DFT results

[HISS] UVC2 (Pnma), +2.25% uniaxial strain along [001]: calculated bandgap energy = 0.00 eV
[HSE06 hybrid DFT] TeO3 (R-3c): calculated bandgap energy = 2.92 eV [experimental value: band gap = 3.25 eV (VF3-type rhombohedral (phase I, beta-TeO3), powder)]